Computed values

At the optB88-vdW level, antifluorite Mg2Sn (space group #225) shows a V/N of 26 Å³/atom. In the lab, it shows a volume of 25.80 Å³/atom (diffraction). At the PBEsol level, SnSiO4 (space group #65) shows an arithmetic mean of the Voigt and Reuss shear moduli of 128.1 GPa, an E_VRH of 326.4 GPa, a VRH Poisson's ratio of 0.275, a speed of sound (longitudinal, polycrystalline) of 8.384 km/s, a vt (polycrystal) of 4.674 km/s and a θD from the mean sound velocity of 720.4 K. At the LDA level, BaCu2As2 (space group I4/mmm) (remark: doubtful: it includes the strain energy of another functional's geometry) shows a heat of formation of -0.6 eV atom⁻¹. At the PET-MAD-S 1.6 (machine-learned potential) level, a neutral vacant Ti site (Va_Ti) in B2 TiRu (32-atom supercell, Ti-rich conditions) shows a formation energy of 3.8 eV. According to PBE, a neutral Hg-on-Zn antisite (site 1 of 3) in HgZnS2 (space group Cm) (36-atom cell, from the pure elements) has a formation energy of 1.4 eV. At the BLYP+D3 level, Cs3SnPb2I9 (space group P-3m1) shows a reciprocal of the direction-averaged inverse hole effective mass of 0.107 mₑ. According to PBEsol, hexagonal ZnS(10-10) surface (6.6 Å slab) has an E_surf of 0.5 J/m². At the PBE+U level, TiGeSi2N4O2 (space group #1) (remark: doubtful: it includes the strain energy of another functional's geometry) shows a formation energy referenced to the Cm phases of GeSiN2O and TiSiN2O of 26.55 meV atom⁻¹. At the PBEsol level, a neutral vacant N site (Va_N) in TaNbCN (space group #160) (pure-element reservoirs, 28-atom supercell) shows a formation energy of 1.6 eV. At the PBEsol level, rock-salt TiN(001) surface (16.8 Å slab) shows an E_surf of 1.5 J/m². According to PBE, a neutral Ge antisite on the Te site (Ge_Te) in SnGeSeTe (space group #160) (pure-element reservoirs, 28-atom supercell) (remark: doubtful) has a formation energy of 1.6 eV. At the PBEsol level, Mn2FeCo5 (space group #12) shows a V/N of 11 Å³/atom. According to PBE, SnS2(001) surface (space group #227) (10.5 Å slab) has a mean nearest-neighbor separation of 2.548 Å, a separation of the film's two opposite outermost atomic planes of 8.404 Å and a shortest nearest-neighbor distance of 2.489 Å. At the r2SCAN level, Ag4GeCS6(010) surface (space group #8) (11.8 Å slab) shows a conduction band minimum below the vacuum level of 4.8 eV. At the r2SCAN level, a neutral Si antisite on the N site (Si_N) in chalcopyrite MgSiN2 (space group #122) (32-atom supercell) shows a calculated maximum gap around the Fermi energy of 0.709 eV and a calculated gap between the highest occupied and lowest unoccupied levels of 0.385 eV. Experimentally, undoped MgSiN2 (Pna21) has a band gap of 5.6 eV (X-ray emission and absorption). At the SevenNet-l3i5 (machine-learned potential) level, AlSb(100) surface (space group #119) (13.7 Å slab) shows an E_surf of 0.4 J/m². At the rVV10 level, WMo2VS3O5 (space group #8) (remark: doubtful: it includes the strain energy of another functional's geometry) shows a formation energy referenced to the Cm phases of WMo2VS8 and WMo2VO8 of 35.58 meV atom⁻¹. According to PBE, PtSn4(110) surface (space group #68) (8.5 Å slab) has a D(E) averaged from about 0.2 eV below to about 0.2 eV above EF of 0.484 states/eV per atom. According to PET-OMat-S (machine-learned potential), Ga4AlAs5 (space group #8) has a heat of formation of -0.4 eV atom⁻¹. At the PBE level, Sn3Ge4C (space group #215) shows a D(E) averaged from about 0.4 eV below to about 0.4 eV above EF of 0.357 states/eV per atom. At the PBE level, chalcopyrite ZnSnP2(110) surface (space group #122) (6.0 Å slab) shows an E_vac − E_VBM of 5.1 eV. As measured, ZnSnP2 (I-42d) has an ionisation energy of 5.2 eV. At the LDA level, KFeCl3 (space group #62) shows a total magnetic moment per atom of 0.8 μ_B/atom. At the PBE+D3(BJ) level, a neutral Te antisite on the Se site (Te_Se) in PtSeTe (space group #156) (27-atom supercell) shows an average outward movement of the atoms coordinating the defect site of 0.026 Å and a maximum atomic displacement in the host lattice of 0.027 Å. According to PBE+D4, the (010) surface of alpha-Bi2O3 (space group P21/c) (4.0 Å film) has a conduction band minimum below the vacuum level of 2.2 eV.